Simulation summary

When LiPGeO4 (space group I-4, No. 82) is calculated with DFT (PBEsol), the atomic volume is 13.5 Å^3/atom.
When rock salt LiH is calculated with DFT (PBE), the νH is 0.076, the longitudinal acoustic velocity (polycrystalline average) is 10.66 km/s, the shear sound speed (polycrystalline) is 7.221 km/s and the elastic-constant Debye temperature TD is 1173 K. When LiH (Fm-3m) is measured, the Poisson's ratio is 0.089 (powder, ultrasonic pulse-echo), the longitudinal speed of sound is 10.05 km/s (polycrystal, 298 K, 7Li isotope, ultrasound), the transverse speed of sound is 7.18 km/s (polycrystal, 298 K, 6Li isotope, ultrasound) and the Debye temperature is 1190 K (calorimetric, 7LiH, low-temperature value).
When cubic perovskite CsCdF3 (space group Pm-3m) (+2% biaxial strain in the (001) plane) is calculated with DFT (PBEsol), the atomic volume is 18.3 Å^3/atom.
We ran mBJ on β-cristobalite SiO2 (space group I-42d, No. 122) (external pressure of 2 GPa) and found that its calculated direct band gap is 9.195 eV. When SiO2 (P42/mnm) at ambient pressure is measured, the optical gap is 8.75 eV (single crystal, 290 K, optical absorption threshold).